DFT results

Calculations on C10H6O6 in C2/c, no. 15 (1.5 GPa) with rVV10 (remark: without LO-TO splitting) yield an ω_max(Γ) of 3236 cm⁻¹. Calculations on AlRhSr2 in R3m, no. 160 with PBEsol (remark: without LO-TO splitting) yield an ω_max(Γ) of 324 cm⁻¹. With PET-OMAD-S (machine-learned potential), we obtain for W4VSi3 in I4/mcm, no. 140 (remark: without LO-TO splitting) an ω_max(Γ) of 525 cm⁻¹. With EAM (force field), we obtain for Pt3Co3Ni4 in P3m1 (remark: without LO-TO splitting) an ω_max(Γ) of 311 cm⁻¹. With PBEsol, we obtain for NbRuCu4 in F-43m (remark: without LO-TO splitting) an ω_max(Γ) of 401 cm⁻¹. With PET-OMat-S (machine-learned potential), we obtain for PtPd7Re in Imm2, no. 44 (remark: without LO-TO splitting) an ω_max(Γ) of 209 cm⁻¹. Calculations on AgSbO2 in R-3m, no. 166 with PBEsol (remark: without LO-TO splitting) yield an ω_max(Γ) of 462 cm⁻¹. Calculations on Ta2Li2Se3S in P3m1, no. 156 with PBEsol (remark: without LO-TO splitting) yield an ω_max(Γ) of 420 cm⁻¹. Calculations on ZnSnCdSe3 in P3m1, no. 156 with PET-OMat-S (machine-learned potential) (remark: without LO-TO splitting) yield an ω_max(Γ) of 162 cm⁻¹. With PBEsol, we obtain for AlSn3La12 in P4/mmm, no. 123 (remark: without LO-TO splitting) an ω_max(Γ) of 179 cm⁻¹. Calculations on Mg2Si in Fm-3m with PBEsol (remark: without LO-TO splitting) yield an ω_max(Γ) of 282 cm⁻¹. In the lab, it shows a highest zone-centre phonon of 267 cm⁻¹ (at 300 K). With LDA, we obtain for Cs2Cd2AsBi in P4mm, no. 99 (remark: without LO-TO splitting) an ω_max(Γ) of 161 cm⁻¹. Calculations on ZrNa2F6 in P-31m, no. 162 with PET-MAD-S 1.6 (machine-learned potential) (remark: without LO-TO splitting) yield an ω_max(Γ) of 570 cm⁻¹. Calculations on Sc4N2Se3 in C2/m, no. 12 with SevenNet-0 (machine-learned potential) (remark: without LO-TO splitting) yield an ω_max(Γ) of 647 cm⁻¹. With r2SCAN, we obtain for Au5K7Sb4O16 in P2, no. 3 (remark: without LO-TO splitting) an ω_max(Γ) of 648 cm⁻¹. Calculations on Co3Ag7 in C2/m, no. 12 with PET-OMat-S (machine-learned potential) (remark: without LO-TO splitting) yield an ω_max(Γ) of 222 cm⁻¹.